DFT results

MgZn5S4Te2 (space group Cm); DFT-HSE06; computed energy band gap: 1.95 eV
La3As2Bi (space group P-3m1, trigonal); DFT-r2SCAN; lowest zone-center optical phonon frequency (negative if imaginary): 67.99 cm-1
yttrium selenide fluoride (YSeF) (space group P-6m2, hexagonal); RPA@r2SCAN; formation energy: -3.16 eV atom⁻¹
Ga2InNSb2 (space group Imm2); DFT-PBEsol; computed energy band gap: 0.00 eV
In2SiS (space group R-3m); DFT (LDA) (remark: doubtful: it includes the strain energy of another functional's geometry); formation energy: -0.10 eV atom⁻¹
Ga2SiSe (space group I-42d, tetragonal), +1% biaxial strain in the (100) plane; SevenNet-l3i5 (machine-learned potential); elastic strain energy: 1.035 meV/atom; average in-plane normal stress (+ tensile, − compressive): 0.665 GPa
HfV3C4 (space group Pmm2, orthorhombic); DFT-r2SCAN; density: 6.399 g/cc; avg. NN distance rNN: 1.961 angstrom; lattice parameter a: 3.277 angstrom; unit cell dimension b: 6.570 angstrom; c: 4.573 angstrom; average nearest-neighbor distance at the 4-coordinate Hf site: 2.160 angstrom
GeSi8C (space group R3m), at 8 GPa; revTPSS; computed energy band gap: 0.00 eV
MoIr (space group P4/mmm, tetragonal); DFT-HSE06; DOS within ~0.2 eV of EF: 0.359 states/eV per atom; average Fermi velocity: 9.725 10⁵ m/s
LaPtCu2 (space group R3m, rhombohedral); BLYP; computed energy band gap: 0.00 eV
AlP3 (space group R-3m, rhombohedral); GFN1-xTB (tight binding); average volume per atom: 16.5 Å³ per atom
Al3BN2P2 (space group P-4m2); MACE-MPA-0 (machine-learned potential); elastic modulus C44: 94.62 GPa; Poisson's ratio (Voigt–Reuss–Hill average): 0.265; theoretical Vickers hardness (Hv, empirical model): 10.60 GPa; isotropic aggregate VP: 8.724 km/s; transverse acoustic velocity vT in polycrystalline form: 4.937 km/s; Debye temperature derived from elastic moduli: 693.4 K
Nb5Ga (space group P2/m); DFT-r2SCAN (remark: without LO-TO splitting); ω_max(Γ): 241 cm-1
nickel diselenide (NiSe2) (space group P-3m1, trigonal), -1.2% biaxial strain in the (0001) plane; r2SCAN+D3(BJ) (remark: without LO-TO splitting); ω_max(Γ): 284 cm-1
Ir2Mg3 (space group P-3m1, trigonal); optB88-vdW; average volume per atom: 18.2 Å³ per atom
CsRbHgGeSe4 (space group I222, orthorhombic); DFT-PBEsol; total (electronic + ionic) dielectric constant: 10.4
HfVGe2 (space group Imm2); PET-OMat-S (machine-learned potential); average volume per atom: 18.2 Å³ per atom
GeSn (space group Pmma, orthorhombic); PET-OMAD-S (machine-learned potential); bulk modulus B: 49 GPa
SrCuZnGa2 (space group I-4m2, tetragonal); DFT-HSE06; lowest zone-center optical phonon frequency (negative if imaginary): 53.83 cm-1
In4AlAs2P3 (space group Imm2, orthorhombic); PET-OMAD-S (machine-learned potential); formation energy: -0.25 eV atom⁻¹
AgCuZnAl (space group P4mm); DFT (LDA) (remark: doubtful: it includes the strain energy of another functional's geometry); formation energy: -0.11 eV atom⁻¹
Cs2MoF5 (space group P4/mmm, tetragonal), -1.5% biaxial strain in the (001) plane; DFT-r2SCAN (remark: not the ground state); maximum atom-resolved spin moment: 1.939 Bohr magnetons; elastic strain energy: 1.222 meV/atom; average in-plane normal stress (+ tensile, − compressive): -0.581 GPa
Ba2Zn4Al2SiGe (space group Amm2, orthorhombic); DFT (LDA); formation energy: -0.34 eV atom⁻¹
ScNbGa (space group P4/nmm, tetragonal); DFT-r2SCAN; formation energy: -0.50 eV atom⁻¹
dicalcium cuprate (Ca2CuO3) (space group Immm, orthorhombic), -3% uniaxial strain along [100]; DFT-r2SCAN; average volume per atom: 12.1 Å³ per atom [observed: unstrained Ca2CuO3 (Immm): volume 12.56 Å³/atom (diffraction)]
ZrSi2CGe2 (space group Imm2, orthorhombic), +3% biaxial strain in the (100) plane; HISS; DOS within ~0.2 eV of EF: 0.306 states/eV per atom; average in-plane normal stress (+ tensile, − compressive): 4.990 GPa
NiSn4 (space group I4/mmm), -2.4% biaxial strain in the (001) plane; MACE-MPA-0 (machine-learned potential); average volume per atom: 23.4 Å³ per atom
AgIn2AsS2 (space group I-4m2); DFT-r2SCAN (remark: doubtful: the gap is so narrow that the bands may be inverted); electron effective mass m*: 0.05 m_e
PdNi2Ga (space group P4/mmm, tetragonal); PET-OMat-S (machine-learned potential); formation energy: -0.31 eV atom⁻¹
MnAg2AuS4 (space group I-42m, tetragonal), +1% biaxial strain in the (001) plane, other dimensions held; DFT-PBEsol (remark: without LO-TO splitting); ω_max(Γ): 388 cm-1
Ta2WAl3 (space group R-3m, rhombohedral); DFT-HSE06; lowest zone-center optical phonon frequency (negative if imaginary): 87.80 cm-1
Ga3Al3TeSe2S3 (space group P31m, trigonal), -2% biaxial strain in the (0001) plane; DFT (LDA); average volume per atom: 22.8 Å³ per atom